Computed values

With SOGGA11-X, we obtain for KNa2Au3SbP (R3m) (ε_biax = +0.8% in the (0001) plane) a calculated smallest direct gap of 2.528 eV. With DFT-r2SCAN, we obtain for Ga2STe2 (Imm2) (at a pressure of 4 GPa) (remark: without LO-TO splitting) a highest zone-center phonon frequency of 387 cm-1. With DFT-PBEsol, we obtain for Mo2RuAl (P4mm) (using the Mo2RuCu cell parameters) a phonon-limited resistivity at 300 K of 38.5 μΩ cm. Calculations on MnP-type NiSi (-1% [100] uniaxial strain) with SevenNet-l3i5 (machine-learned potential) yield a volume of 12.2 Å³/atom. In experiments on unstrained NiSi (Pnma), the volume is 12.15 Å³/atom (diffraction). Calculations on KMgPCl6 (P312) with DFT-PBEsol yield a calculated band gap of 3.15 eV. With DFT-PBEsol, we obtain for ScAlN2 (R3m) (+2% [0001] uniaxial strain) a volume of 12.5 Å³/atom. With DFT-r2SCAN, we obtain for Ta2ZrV2N5 (P3m1) a density of states within about 0.2 eV of the Fermi level of 0.237 states/eV per atom. Calculations on Pb3Zn2Se2Te3 (Cm) with DFT-r2SCAN yield a volume of 32.9 Å³/atom. Calculations on Cs5AuO2Se (P4/mmm) with DFT-HSE06 yield a lowest optical phonon at the zone centre (negative if imaginary) of 26.97 cm⁻¹. With DFT-HSE06, we obtain for Sn3Te2I2 (C2/m) a mean distance from Te to its 5 nearest neighbours of 3.131 Å. With vdW-DF, we obtain for VW2NbSi4 (Pmm2) (remark: doubtful: it includes the strain energy of another functional's geometry) a formation energy of 0.00 eV/atom. Calculations on InNi2Sn (P4/mmm) with DFT-HSE06 yield an elastic Debye temperature of 269.4 K. With DFT-r2SCAN, we obtain for Ca2Au (I4/mmm) (on the lattice of Ca2Rh) a resistivity from phonons at 300 K (in the basal plane) of 10.64 μΩ cm, a resistivity from phonons at 300 K (along c) of 9.442 μΩ cm, an electron-phonon coupling constant λ of 0.231 and an electrons' mean free path at 300 K of 13.66 nm. With MACE-MPA-0 (machine-learned potential), we obtain for TiAuAl2 (P4/mmm) (remark: without LO-TO splitting) a highest zone-center phonon frequency of 286 cm-1. With DFT-PBEsol, we obtain for Cd6S2Se3Te (P3m1) (remark: without LO-TO splitting) a highest zone-center phonon frequency of 281 cm-1. With DFT-r2SCAN, we obtain for RbKZnSn (P21/m) (ε_biax = +2.4% in the (001) plane) a volume of 38.0 Å³/atom.